DFT results

crystal; space group; system; functional; remark; result; measured
AlZrSc; I4mm; -; PET-OMat-S (machine-learned potential); -; "elastic stiffness constant C44 72.66 GPa; Voigt-Reuss-Hill Poisson ratio ν_VRH 0.281; isotropic aggregate V_P 5.522 km/s; transverse acoustic velocity v_T in polycrystalline form 3.046 km/s; Debye temperature Θ_D from the average sound velocity 366.5 K"; -
InMgCa; P4/nmm; -; r2SCAN; -; "unit-cell parameter a 4.487 angstrom; unit-cell edge length c 8.300 angstrom; crystallographic density D_x 3.561 g/cm^3; ⟨d_NN⟩ 3.113 angstrom; shortest Ca–neighbor distance in the first coordination shell 3.286 angstrom; d_max from Ca to its first coordination shell 4.057 angstrom"; -
reidite (zirconium silicate); I4_1/a; 15 GPa; r2SCAN; -; (V − V_0)/V_0 -5.277 %; -
TiPb2Se2S2; Fmm2; -; PBEsol+DMFT; -; "largest persistent d-electron local moment in the paramagnet 0.000 μB; max. d-shell μ_inst 1.488 μB"; -
Sn2ZrS4Se2; P3m1; uniaxial strain ε = -3% along [11-20]; r2SCAN+D3(BJ); -; mean ε_trans 0.699 %; -
TiRu2RhAl2; Cmmm; -; r2SCAN; -; frequency of the lowest Γ-point optical mode (negative values denote imaginary frequencies) 136.1 1/cm; -
AuLuSi; P6_3mc; in the unit cell of LaAuSi; vdW-DF2; -; density of states N(E) averaged over approximately E_F ± 0.2 eV 0.446 states/eV per atom; -
Li2KAs; R-3m; -; vdW-DF2; -; computed smallest direct gap 0.364 eV; -
silica; C2; uniaxial strain ε = +0.75% along [100]; PBEsol; -; atomic volume 17 Å³ per atom; unstrained SiO2 (P3121): volume = 12.58 Å³/atom (diffraction)
NiRu5; P-6m2; -; HSE06; -; frequency of the lowest Γ-point optical mode (negative values denote imaginary frequencies) 83.56 1/cm; -
BaFe2C2; I4/mmm; +1.5% biaxial strain in the (001) plane; PBEsol; -; frequency of the lowest Γ-point optical mode (negative values denote imaginary frequencies) 89.48 1/cm; -
Lu3La5O12; Pm; -; r2SCAN; doubtful: the cell and its end members may not have kept one structure; E_mix (ref. La2O3 and Lu2O3, both Pnma) 69.48 meV/atom; -
TiRu3RhAl3; Amm2; -; r2SCAN; -; formation energy -0.9 eV/atom; -
InAgIrZr; F-43m; -; TM; -; atomic volume 18 Å³ per atom; -
InRh3Ca2; R-3m; -; PBEsol+DMFT; -; "largest persistent d-electron local moment in the paramagnet 0.085 μB; max. d-shell μ_inst 1.120 μB; mass enhancement m*/m 1.174"; -
CuKCs4O2Te; P4/mmm; -; LDA; -; m_e* 0.40 m_e; -
SnPd2Ca; R-3m; -; r2SCAN; -; "basal-plane resistivity scaling figure of merit (ρ_0λ) 9.077 10⁻¹⁶ Ω m²; (ρλ)_c 16.63 10⁻¹⁶ Ω m²"; -
Ni2CuAl3; Cmmm; -; HSE12s; -; frequency of the lowest Γ-point optical mode (negative values denote imaginary frequencies) 82.36 1/cm; -
PtTi4; R-3m; -; PBEsol; -; bulk resistivity at room temperature 58 μΩ·cm; -
Zn3HgSe4; R3m; -; r2SCAN+rVV10; -; computed smallest direct gap 0.598 eV; -
Li2AuGa; F-43m; -; CHGNet 0.3.0 (machine-learned potential); -; atomic volume 15 Å³ per atom; volume = 14.81 Å³/atom (diffraction)
Ru2SrO6; P-31m; under biaxial strain of -4.5% in the (0001) plane, other dimensions fixed; PET-MAD-S 1.6+D3(BJ) (machine-learned potential); without LO-TO splitting; highest optical phonon frequency at Γ 669 1/cm; unstrained Ru2SrO6 (layered hexagonal, Ru honeycomb, P-31m): highest zone-centre phonon = 632.5 cm⁻¹ (powder, 300 K, polarized Raman)
SrGeSn2O6; Imm2; -; PBEsol; -; "transverse acoustic velocity v_T in polycrystalline form 3.197 km/s; Debye temperature Θ_D from the average sound velocity 450.9 K"; -
AlZn2CaSi; Imm2; -; HSE06; -; formation energy -0.3 eV/atom; -
GaMo2Ti; P4/mmm; -; r2SCAN+SOC; doubtful; mean Fermi velocity ⟨v_F⟩ 5.390 10⁵ m/s; -
Au3Rb2CsAs2; R-3m; -; PET-OMAD-S+D3(BJ) (machine-learned potential); -; "elastic stiffness constant C44 8.23 GPa; Voigt-Reuss-Hill Poisson ratio ν_VRH 0.340; isotropic aggregate V_P 2.327 km/s; transverse acoustic velocity v_T in polycrystalline form 1.145 km/s; Debye temperature Θ_D from the average sound velocity 127.2 K"; -
GaCs2AgF6; P-3m1; -; LDA; doubtful: it includes the strain energy of another functional's geometry; formation energy -2.5 eV/atom; -
Cu2BaO3; Cmmm; -; PBEsol; -; B_0 97 GPa; -
Ga2At3; I4_1/amd; -; LDA; -; atomic volume 35 Å³ per atom; -
ZnMgLi2H6; R3; -; PBEsol; without LO-TO splitting; highest optical phonon frequency at Γ 1427 1/cm; -
W2NaCs3O8; P-3m1; -; HSE06; -; "crystallographic density D_x 5.111 g/cm^3; ⟨d_NN⟩ 2.101 angstrom; unit-cell parameter a 6.437 angstrom; unit-cell edge length c 8.306 angstrom; average nearest-neighbor distance around W (CN = 4) 1.776 angstrom"; -
aluminum nitride; F-43m; -; GW (G0W0@HSE06); -; computed band gap E_g 5.4 eV; band gap = 5.34 eV (zinc blende, indirect)